Calculated properties

[DFT-PBEsol] NiAs-type MnSe: V/N = 17.6 Å³/atom; vs experiment: MnSe (P63mc): volume = 24.70 Å³/atom (diffraction)